triclinic Ni4Nb5P4 [P-1], Co incorporated on the Ni sublattice (Co_{Ni}), 1 out of 8 | SCAN+rVV10 | DOS within ~0.4 eV of E_F 0.503 states/eV per atom
YAu3 [Pmmn], Ga substituting for Au (site 1 of 2), 1 in 24 | HISS | DOS within ~0.4 eV of E_F 0.301 states/eV per atom
cubic AgS2 [Pa-3], neutral Ag vacancy defect (Vac_{Ag}), supercell of 24 atoms, under sulfur-rich conditions | LDA (remark: doubtful: it includes the strain energy of another functional's geometry) | formation energy 0.49 eV
tetragonal ZnCu2Au [I-4m2] | HSE06 | computed band gap 0.00 eV
cubic AlCoRuHf [F-43m] | MS-PBEl | DOS within ~0.4 eV of E_F 0.138 states/eV per atom
CaGe2P2 [R-3m], sheet, 2 layers | r2SCAN | DOS within ~0.2 eV of E_F 0.073 states/eV per atom
triclinic MoTi5 [P-1], neutral Mo vacancy defect (Vac_{Mo}), 36-atom simulation cell | HSE06 | DOS within ~0.4 eV of E_F 0.813 states/eV per atom
tetragonal ZrOTe [P4/nmm], Se incorporated on the Te sublattice (Se_{Te}), 1 out of 8 | HSE06+D3(BJ) | computed widest gap in the density of states around E_F 1.376 eV | computed HOMO-LUMO gap 1.376 eV
rhombohedral ordered Hg0.2Zn0.8S0.4Te0.6 [R3m] | r2SCAN | computed band gap 0.00 eV
orthorhombic SnIr2LaGe [Cmme] | PBEsol | DOS within ~0.4 eV of E_F 0.583 states/eV per atom
cubic ordered Sr0.125Ca0.875 [Fm-3m], Zr incorporated on the Sr sublattice (Zr_{Sr}), 1 out of 4 | rev-vdW-DF2 | DOS within ~0.4 eV of E_F 1.323 states/eV per atom
monoclinic MoCsO3(110) [P2_1/m], 8.0 Å thick layer | r2SCAN | magnetic moment per atom 0.20 μB per atom
YbGdCu4 [I-4m2] | TM (remark: doubtful: it includes the strain energy of another functional's geometry) | alloy formation enthalpy from the Fd-3m parent compounds YbCu2 and GdCu2 -6.875 meV atom⁻¹
monoclinic ordered RhAs0.5Sb0.5 [P2_1/c] | r2SCAN+SOC | DOS within ~0.4 eV of E_F 0.448 states/eV per atom
monoclinic CuIrLa [C2/m], neutral H in an interstitial position (H_{i}), 36-atom simulation cell | r2SCAN | largest atomic shift in the host crystal 0.227 Å
Sc2Mn2O7 [Fd-3m] | HSE06 | lattice parameter a 9.552 Å; vs experiment: a = 9.597 Å (powder X-ray diffraction)
hexagonal Ir3ZrY2(10-10) [P6_3/mmc], 14.6 Å thick layer | LDA | work function φ 3.06 eV
orthorhombic CrTi3Zr2N6 [Amm2], neutral N vacancy defect (Vac_{N}) (site 5 of 6), 24-atom simulation cell | PBEsol | DOS within ~0.4 eV of E_F 0.431 states/eV per atom | spin polarization near E_F 2.31 % | total magnetic moment per cell 4.924 Bohr magnetons | largest atomic spin magnetic moment 2.400 Bohr magnetons
tetragonal NiRh2Ta [P4/mmm], neutral H in an interstitial position (H_{i}), 32-atom simulation cell | WC | DOS within ~0.4 eV of E_F 0.625 states/eV per atom
orthorhombic Sc2YN3 [Pmmn] | BEEF-vdW (remark: doubtful: it includes the strain energy of another functional's geometry) | heat of formation -1.79 eV/atom
hexagonal MoVN2(11-20) [P-6m2], 7.0 Å thick layer | HSE12s (remark: doubtful: it includes the strain energy of another functional's geometry) | surface energy γ 2.80 J m⁻²
NbPt6Ga [P4/mmm], neutral Ga vacancy, 32-atom cell, from the pure elements | MS-B86bl (remark: doubtful: it includes the strain energy of another functional's geometry) | formation energy 1.96 eV
YInO3 [Pnma], Ga substituting for In, 1 in 8 | r2SCAN | substitutional energy -0.58 eV
Sc2Rh5B2Ge [P4/mbm], Si substituting for Ge, 1 in 4 | r2SCAN+SOC | DOS within ~0.4 eV of E_F 0.249 states/eV per atom
trigonal Sn2InPd2Au(10-10) [P-3m1], 11.9 Å thick layer | r2SCAN+SOC (remark: doubtful: it includes the strain energy of another functional's geometry) | surface energy γ 0.60 J m⁻²
tetragonal InCu3(100) [I4/mmm], 5.7 Å thick layer | HSE06 | computed band gap 0.00 eV
Nb6Mo5Rh [C2/m], neutral Rh-on-Mo antisite (site 2 of 3), 24-atom cell | PBEsol (remark: doubtful: the average over energy may be far from the value at the Fermi level itself, and can even change the other way) | DOS within ~0.4 eV of E_F 0.607 states/eV per atom
monoclinic Rh8IrRuV2 [C2/m] | r2SCAN | heat of formation -0.28 eV/atom
tetragonal EuHCl [P4/nmm] | PBEsol | magnetic moment per atom 2.33 μB per atom
trigonal Ti4CSb2P [P-3m1], Pb incorporated on the Sb sublattice (Pb_{Sb}), 1 out of 8 | revTPSS | DOS within ~0.4 eV of E_F 0.621 states/eV per atom
tetragonal Zn3LaSi [I4mm] | r2SCAN+SOC | computed band gap 0.00 eV
rhombohedral Ni2Co2Ru3 [R-3m] | r2SCAN | heat of formation 0.21 eV/atom